Calculated properties

compound & symmetry & observed & theory & result \\
\hline
ordered In0.5Ga0.5As0.25P0.75 & C2 & - & hybrid DFT (HSE06) & calculated min. direct gap 1.63 eV \\
Ba3LaAlGeO8 & P21 & - & hybrid DFT (HSE06) & calculated min. direct gap 5.67 eV; calculated E_gap with SO coupling 5.67 eV \\
(OF2)(SF6) & Cc & - & hybrid DFT (HSE06) & calculated min. direct gap 6.37 eV \\
K2GeSb2 & Ibam & - & hybrid DFT (HSE06) & calculated min. direct gap 0.87 eV \\
LiYSnTe3 & Imm2 & - & hybrid DFT (HSE06) & calculated min. direct gap 1.58 eV \\
LiAlSiS4 & Pc & - & hybrid DFT (HSE06) & calculated min. direct gap 4.66 eV \\
Cs2O & P42/mnm & Cs2O (R-3m): smallest direct gap = 2.2 eV (powder, 4.2 K, optical absorption) & hybrid DFT (HSE06) & calculated min. direct gap 1.57 eV \\
YZr3Pt4Sn3Sb & P-43m & - & hybrid DFT (HSE06) & calculated min. direct gap 1.31 eV; calculated E_gap with SO coupling 1.15 eV \\
wurtzite ZnS & P63mc & band gap = 3.91 eV (2H, 2 K, gap at Gamma), density = 4.101 g/cm³ (2H) & hybrid DFT (HSE06) & calculated min. direct gap 3.35 eV; theoretical density 4.05 g cm⁻³; energy above the convex hull of competing phases -602 meV per atom \\
As2Se2S & R-3m & As2Se2S (amorphous): optical gap = 1.94 eV & HSE06+D3 & calculated min. direct gap 0.66 eV; calculated E_gap with SO coupling 0.57 eV; theoretical density 5.44 g cm⁻³; energy above the convex hull of competing phases 32 meV per atom \\
cubic Sc2O3 & Ia-3 & band gap = 6.0 eV (approximate), density = 3.86 g/cm³ (cubic, 293 K) & r2SCAN0 & calculated min. direct gap 6.88 eV; theoretical density 3.89 g cm⁻³ \\
ZnGa2ON2 & P3m1 & - & DFT (r2SCAN) & calculated min. direct gap 1.64 eV \\